Simulation summary

Sb2Te3 (Pnma), +2% biaxial strain in the (100) plane by r²SCAN0 → calculated Eg^dir 1.564 eV
anatase titanium dioxide (I41/amd, no. 141) by HSE06 hybrid DFT → calculated Eg^dir 3.886 eV; vs measured: smallest direct gap 3.98 eV (anatase, experiment quoted from earlier work)
InGaAl2P4 (P-4m2, no. 115) by HSEsol → calculated Eg^dir 2.347 eV
GeSc2SeTe3 (Imm2, no. 44) by GGA-PBE → calculated Eg^dir 0.395 eV
ordered Hf0.5Zr0.5Se2 (P-4m2, no. 115) by TASK → calculated Eg^dir 1.375 eV
KO4I (I41/a, no. 88) by HSE06@PBE → calculated Eg^dir 4.466 eV
ordered Hf0.5Ti0.5O2 (Cmmm, no. 65), using the GeTiO4 cell parameters by HSE06 hybrid DFT → calculated Eg^dir 4.319 eV
Al2O3 (alumina) (R3m, no. 160) by GGA-PBE → calculated Eg^dir 4.233 eV; vs measured: Al2O3 (α (sapphire), R-3c): band gap 8.8 eV
LiC (Immm, no. 71), (001) in-plane biaxial strain of -1% by HSE06@PBE → calculated Eg^dir 4.566 eV
ScInO3 (R32, no. 155) by HSE06 hybrid DFT → calculated Eg^dir 4.794 eV
cubic perovskite silver tantalate by HSE06@PBE → calculated Eg^dir 4.189 eV
ordered Si2.5Ge0.5N4 (Pm, no. 6) by r2SCAN meta-GGA → calculated Eg^dir 4.772 eV
Y6ScInN8 (C2/m, no. 12), +4.5% [100] uniaxial strain by r2SCAN meta-GGA → calculated Eg^dir 1.026 eV
cubic LaAlO3 (Pm-3m), +3% uniaxial strain along [110] by HSE06 hybrid DFT → calculated Eg^dir 4.641 eV; vs measured: unstrained LaAlO3 (perovskite, R-3c): band gap 5.6 eV
InSbTe3, two-dimensional crystal, strained -2% along both in-plane axes by GGA-PBE → calculated Eg^dir 1.051 eV
A-type yttrium oxide by GGA-PBEsol → calculated Eg^dir 4.304 eV; vs measured: Y2O3 (Ia-3): band gap 5.6 eV (approximate)
Bi2TiWO8 (C2, no. 5), +2.4% [010] uniaxial strain by PBEsol+U → calculated Eg^dir 2.163 eV
Cu3TaAs2I2 (Cmm2, no. 35), pressurized to 1.5 GPa by GGA-PBEsol → calculated Eg^dir 0.735 eV
In2GaAl2P5 (Cm) by WC → calculated Eg^dir 1.605 eV
GaB2As3 (Imm2, no. 44) by HSE06@PBE → calculated Eg^dir 1.520 eV
Sb3AsSe3 (R3m) by B3PW91 → calculated Eg^dir 2.352 eV
ordered Hf0.25Zr0.75O2 (I4/mmm, no. 139) by GGA-PBEsol → calculated Eg^dir 3.342 eV
BaSrNb4O12 (SBN50) (P2/m, no. 10) by PBE0@PBE → calculated Eg^dir 6.352 eV; vs measured: Ba0.5Sr0.5Nb2O6 (alloy, P4bm): smallest direct gap 4.4 eV (photoelectrolysis quantum efficiency)
Ca2Ga2O5 (Ima2, no. 46), using the Ca2In2O5 cell parameters by HSE06+D3(BJ)-ATM → calculated Eg^dir 2.717 eV